DFT-r2SCAN run on CsCdAs (C2/m) finished: theoretical density = 4.821 g cm⁻³, mean NN distance = 3.017 Å, unit-cell parameter a = 15.00 Å, lattice constant b = 4.531 Å, unit cell dimension c = 6.666 Å, angle between the a and c axes of the conventional cell = 103.1 degrees
r²SCAN+D3(BJ) run on ordered HfSe₁.₅S₀.₅ (P3̄m1) finished: theoretical density = 7.049 g cm⁻³, mean NN distance = 2.616 Å, unit-cell parameter a = 7.439 Å, unit cell dimension c = 6.154 Å, mean S–neighbor distance (3 nearest neighbors) = 2.552 Å, mean Se–neighbor distance (3 nearest neighbors) = 2.664 Å
r²SCAN+rVV10 run on I-copper tungsten sulfide finished: theoretical density = 4.956 g cm⁻³, mean NN distance = 2.253 Å, unit-cell parameter a = 5.393 Å, unit cell dimension c = 10.12 Å, average distance from the Cu site to its 4 nearest neighbors = 2.303 Å [lab value: a = 5.444, c = 10.069 Å (powder XRD)]
r²SCAN+D3(BJ) run on Sr2Ca2I3Br5 (Cm) finished: theoretical density = 3.713 g cm⁻³, mean NN distance = 2.987 Å, unit-cell parameter a = 13.41 Å, lattice constant b = 8.982 Å, unit cell dimension c = 9.817 Å, angle between the a and c axes of the conventional cell = 128.4 degrees